{"formula": "Sc6AsS4", "sg": "No. 63", "xc": "r²SCAN", "bare conduction-electron plasma energy E_p [eV]": 2.37, "minimum unscreened ħω_p over polarizations [eV]": 2.13, "energy of the lowest plasmon mode [eV]": 18.93, "localised surface plasmon Q factor (−ε_1/ε_2) for 633 nm light": 0.59, "total solar absorptance of an opaque surface [%]": 44, "visible transmittance T_vis at a film thickness of 10 nm [%]": 51}
{"formula": "Zn3TeO6", "sg": "R-3", "xc": "r²SCAN", "K_0 [GPa]": 138}
{"formula": "Mg4Pd5Sn6", "sg": "R3m", "xc": "r²SCAN", "occupation n_4d per Pd atom": 9.4, "occupied Pd 4d band centre relative to E_F [eV]": -3.55, "occupation n_5s per Sn atom": 1.5, "occupied Sn 5s band centre relative to E_F [eV]": -7.39, "occupation n_5p per Sn atom": 2.9, "occupied Sn 5p band centre relative to E_F [eV]": -2.87}
{"formula": "Au3TaSe4", "sg": "No. 215", "xc": "r2SCAN+rVV10", "E_f [eV per atom]": -0.29}
{"formula": "Sc3Zr3RhTe2", "sg": "No. 189", "xc": "r²SCAN", "σ_abs/V for a small spherical nanoparticle in water at λ = 400–700 nm [μm²/μm³]": 17, "σ_abs/V for a small spherical nanoparticle in water at λ = 700–1350 nm [μm²/μm³]": 5.4}
{"formula": "Sr3YIrO6", "sg": "R-3c", "xc": "r²SCAN", "m*_DOS (electrons) [m_e]": 4.8, "N_c at 300 K [cm^-3]": 2.6e+20, "energy separation to the next conduction band [eV]": 0.08, "m_h* [m_e]": 4.5, "m*_DOS,h [m_e]": 8.7, "valence band effective density of states N_v at 300 K [cm^-3]": 6.4e+20}
{"formula": "Ta8CN7", "sg": "No. 225", "xc": "r²SCAN", "elastic shear modulus [GPa]": 135, "Young's modulus (Y) [GPa]": 357, "Poisson ratio": 0.33, "crystal density [g/cc]": 15.1, "bulk modulus of elasticity [GPa]": 344, "universal anisotropy": 2.0}
{"formula": "LaAg2F6", "sg": "C2/m", "xc": "r²SCAN", "closest Ag–F contact distance [angstrom]": 2.13, "closest La–F contact distance [angstrom]": 2.52}
{"formula": "C12H8Cu2N4S3", "sg": "P2/c", "xc": "r2SCAN+rVV10", "mean Cu Bader volume [Å³]": 13.3, "mean C Bader volume [Å³]": 10.5, "mean N Bader volume [Å³]": 16.2, "mean H Bader volume [Å³]": 6.2, "mean S Bader volume [Å³]": 25.6}
{"formula": "Ba4SrPt", "sg": "No. 63", "xc": "r²SCAN", "E_f [eV per atom]": -0.36}
{"formula": "PdCuAl", "sg": "Cmcm", "xc": "r²SCAN", "elastic stiffness constant C44 [GPa]": 62.8, "elastic stiffness constant C55 [GPa]": 109, "elastic stiffness constant C66 [GPa]": 85.5}
{"formula": "Ca8In2Bi", "sg": "No. 71", "xc": "r²SCAN", "resistivity × MFP, worst axis [×10⁻¹⁶ Ω m²]": 48.1, "degree of spin polarization of the current [%]": -3}
{"formula": "Rh2O3(II)-type Al2O3", "xc": "r²SCAN", "elastic shear modulus [GPa]": 164, "Young's modulus (Y) [GPa]": 406, "Poisson ratio": 0.24, "crystal density [g/cc]": 4.07, "bulk modulus of elasticity [GPa]": 256, "universal anisotropy": 0.12, "experiment": "Al2O3 (R-3c): shear modulus = 159.1 GPa (dynamic measurement); Al2O3 (alumina): density = 3.9 g/cm³; Al2O3 (phase not stated): bulk modulus = 255 GPa (single crystal, adiabatic, Birch-Murnaghan fit, shock-wave Hugoniot); Al2O3 (rhombohedral, R-3c): Young's modulus = 400 GPa (ceramic, 293 K); Al2O3 (α, R-3c): Poisson's ratio = 0.23"}
{"formula": "Ni2VS3", "sg": "P21/m", "xc": "r2SCAN+rVV10", "remark": "metallic, and in good metals electrons carry most of the heat", "K/μ": 1.67, "longitudinal speed of sound [km/s]": 4.17, "transverse elastic wave velocity v_t [km/s]": 2.41, "mean sound velocity v_m [km/s]": 2.67, "Debye temperature [K]": 315, "minimum lattice thermal conductivity κ_min [W/mK]": 0.78}
{"formula": "ScRuIrGa", "sg": "No. 47", "xc": "r²SCAN", "magnitude of e²qQ/h at the Ru site [MHz]": 46.1, "highest ν_NQR(Ru) [MHz]": 12.5, "gallium electric field gradient (V_zz) [×10²¹ V/m²]": 3.57, "quadrupole asymmetry parameter for gallium": 0.70, "magnitude of e²qQ/h at the Ga site [MHz]": 14.8, "highest ν_NQR(Ga) [MHz]": 7.96}
{"formula": "Y6As3P2Se", "sg": "No. 12", "xc": "r²SCAN", "occupied P 3p band centre relative to E_F [eV]": -2.95, "occupation n_4p per Se atom": 4.7, "occupied Se 4p band centre relative to E_F [eV]": -4.64}
{"formula": "AgNi(SO4)F", "sg": "No. 2", "xc": "HSE06", "max abs(m) in Ni atomic spheres [μB]": 1.73}
{"formula": "C14H10N4O6S", "sg": "No. 2", "xc": "r2SCAN+rVV10", "average net Bader charge per C atom [e]": 0.15, "average net Bader charge per H atom [e]": 0.11, "average net Bader charge per O atom [e]": -0.52, "average net Bader charge per N atom [e]": -0.09, "average net Bader charge per S atom [e]": 0.21}
{"formula": "Ti2Fe2RhIrGa2", "sg": "No. 115", "xc": "r²SCAN", "closest Fe–Ga contact distance [angstrom]": 2.57, "closest Rh–Ga contact distance [angstrom]": 2.57, "closest Ti–Fe contact distance [angstrom]": 2.57, "closest Ti–Ir contact distance [angstrom]": 2.58}
{"formula": "YbGeBr4", "sg": "No. 10", "xc": "r2SCAN+rVV10", "germanium electric field gradient (V_zz) [×10²¹ V/m²]": -1.03, "quadrupole asymmetry parameter for germanium": 0.82, "magnitude of e²qQ/h at the Ge site [MHz]": 4.89, "highest ν_NQR(Ge) [MHz]": 0.769}
{"formula": "CsFeF4", "sg": "No. 51", "xc": "r2SCAN+U", "total magnetic moment per atom [μB per atom]": 0.00}
{"formula": "In2SnSbTe4", "sg": "No. 10", "xc": "r2SCAN+rVV10", "calculated band gap in the presence of spin-orbit coupling [eV]": 0.00}
{"formula": "orthorhombic BiF3", "xc": "r²SCAN", "elastic stiffness constant C11 [GPa]": 137, "elastic stiffness constant C12 [GPa]": 79.3, "elastic stiffness constant C13 [GPa]": 48.0, "elastic stiffness constant C22 [GPa]": 195, "elastic stiffness constant C23 [GPa]": 54.6, "elastic stiffness constant C33 [GPa]": 42.5}
{"formula": "SmPtGe", "sg": "No. 59", "xc": "r²SCAN", "average net Bader charge per Sm atom [e]": 1.63, "average net Bader charge per Pt atom [e]": -1.35, "average net Bader charge per Ge atom [e]": -0.28}